Simulation summary

| compound | space group | system | theory | remark | top zone-centre optical mode [cm⁻¹] | experiment |
|---|---|---|---|---|---|---|
| orthorhombic Ca3LaTaAl3O12 | Amm2 | - | MACE-MPA-0 (machine-learned potential) | without LO-TO splitting | 827 | - |
| tetragonal AuZn2 | I4/mmm | - | PET-MAD-S 1.6 (machine-learned potential) | without LO-TO splitting | 170 | - |
| PbAl2SnO6 | P4/mmm | - | MACE-MPA-0 (machine-learned potential) | without LO-TO splitting | 679 | - |
| trigonal In2PSb | P3m1 | - | DFT (LDA) | without LO-TO splitting | 302 | - |
| cubic PtCuAl | F-43m | - | DFT-PBE | without LO-TO splitting | 257 | - |
| tetragonal HfVN2 | P4/mmm | - | DFT-PBE | not the ground state; without LO-TO splitting | 538 | - |
| trigonal InGaN2 | P3m1 | - | DFT (LDA) | without LO-TO splitting | 663 | - |
| ReO3-type WO3 | - | -1.5% uniaxial strain along [001] | vdW-DF-cx | without LO-TO splitting | 658 | - |
| monoclinic ZrSnS4 | P2/m | +1% uniaxial strain along [001] | DFT (LDA) | without LO-TO splitting | 332 | - |
| orthorhombic SnSi3 | Fmm2 | +1% uniaxial strain along [001] | DFT-PBEsol | without LO-TO splitting | 469 | - |
| lonsdaleite Ge | - | - | MACE-MPA-0+D3(BJ) (machine-learned potential) | without LO-TO splitting | 285 | highest zone-centre phonon = 299 cm⁻¹ (4-layer polytype, powder, Raman) |
| zinc-blende SnC | - | - | r2SCAN+rVV10 | without LO-TO splitting | 565 | - |